When the (110) surface of orthorhombic BaZnIn4 (space group No. 63) (4.5 Å slab) is calculated with HSE06, the theoretical band gap is 0.00 eV.

When the (001) surface of monoclinic YMoN3 (space group No. 15) (5.8 Å slab) is calculated with HISS+SOC, the theoretical band gap is 2.91 eV.

When Mo2SeTe3 (space group Cm) is calculated with HISS, the theoretical band gap is 1.23 eV.

When the (100) surface of BaPtIn3 (space group P4/nmm) (7.2 Å film) is calculated with GGA-PBEsol, the theoretical band gap is 0.00 eV.

When the (100) surface of orthorhombic SrAuIn (space group No. 62) (15.3 Å slab) is calculated with HSE06, the theoretical band gap is 0.00 eV.

We ran HSE06 on the (001) surface of orthorhombic ScPdP (space group No. 62) (3.7 Å slab) and found that its theoretical band gap is 0.48 eV.

When a sheet of SbSeCl (space group P63mc) (3 layers) is calculated with HSE06+D3, the theoretical band gap is 0.36 eV.

We ran r²SCAN on HfInSe2 (space group R3m) and found that its theoretical band gap is 0.00 eV.

We ran HSE06 on the (10-10) surface of hexagonal La3CoAl3Si2 (space group No. 189) (18.4 Å slab) and found that its theoretical band gap is 0.00 eV.

We ran HSE06 on tetragonal HgMoIr2 (space group No. 123) and found that its theoretical band gap is 0.00 eV.

We ran r²SCAN on the (010) surface of GaAl2As2Sb (space group Imm2) (18.5 Å film) and found that its theoretical band gap is 0.93 eV.

We ran HSE06 on a (100) thin film of Hf2In5 (approximately 10 Å thick, with Mg on the outermost In sites) and found that its theoretical band gap is 0.00 eV.

When rhombohedral Pd2SnPbF12 (space group No. 166) is calculated with evGW0@r²SCAN, the theoretical band gap is 4.54 eV.

We ran HSEsol on monoclinic ordered MgBr0.5I1.5 (space group No. 6) and found that its theoretical band gap is 4.43 eV.

When the (100) surface of tetragonal YZrAs (space group No. 139) (8.1 Å slab) is calculated with HISS, the theoretical band gap is 0.00 eV.

We ran HISS on the (100) surface of orthorhombic ordered PbSe0.4Te0.6 (space group No. 71) (4.4 Å slab) (remark: doubtful: the cells may differ in a second way, such as a distortion that only some of them made, so their differences needn't come from the stated change) and found that its theoretical band gap is 1.68 eV.

We ran HSE06 on CoPtNiAl (space group R3m) and found that its theoretical band gap is 0.00 eV.

We ran HISS on the (11-20) surface of rhombohedral Zr2TaMoC4 (space group No. 160) (4.8 Å slab) and found that its theoretical band gap is 0.00 eV.

When Sc2InN3 (space group Pmmn) is calculated with HSEsol, the theoretical band gap is 1.97 eV.

We ran r²SCAN on the (100) surface of orthorhombic ordered Mg0.5Zn0.5O (space group No. 51) (19.1 Å slab) and found that its theoretical band gap is 3.02 eV. Experimentally, Mg0.5Zn0.5O (alloy, P63mc) has a band gap of 4.5 eV (film).

We ran HSE06 on MgAu8Ga2 (space group C2/m) and found that its theoretical band gap is 0.00 eV.

When orthorhombic Cd2HgTe3 (space group No. 36) is calculated with HSE06, the theoretical band gap is 1.00 eV.

When orthorhombic ordered Na0.75Li0.25S (space group No. 21) is calculated with r²SCAN, the theoretical band gap is 1.83 eV.

We ran GGA-PBEsol on the (001) surface of NaInSi2O6 pyroxene (5.1 Å slab) and found that its theoretical band gap is 1.32 eV.

We ran HISS on the (110) surface of tetragonal Ti5Ru3 (space group No. 123) (6.5 Å slab) and found that its theoretical band gap is 0.00 eV.

When the (10-10) surface of hexagonal La3RhAl3Ge2 (space group No. 189) (12.5 Å slab) is calculated with HSE06, the theoretical band gap is 0.00 eV.

When the (001) surface of SrCuSn2 (space group Cmcm) (6.8 Å film) is calculated with HSE06, the theoretical band gap is 0.00 eV.

When U2S3OCl4 (space group R3m) is calculated with MGGAC, the theoretical band gap is 1.09 eV.

When the (100) surface of HfRuSi (space group Pnma) (12.7 Å film) is calculated with r²SCAN, the theoretical band gap is 0.00 eV.

We ran HSEsol on the (110) surface of tetragonal RuPt5 (space group No. 123) (3.9 Å slab) and found that its theoretical band gap is 0.00 eV.

When the (001) surface of SbVO4 (space group P21/c) (7.7 Å film) is calculated with HSE06 (remark: not the ground state; doubtful), the theoretical band gap is 1.13 eV.

When Sc2Ti2MoAl3 (space group F222) is calculated with HSE06, the theoretical band gap is 0.00 eV.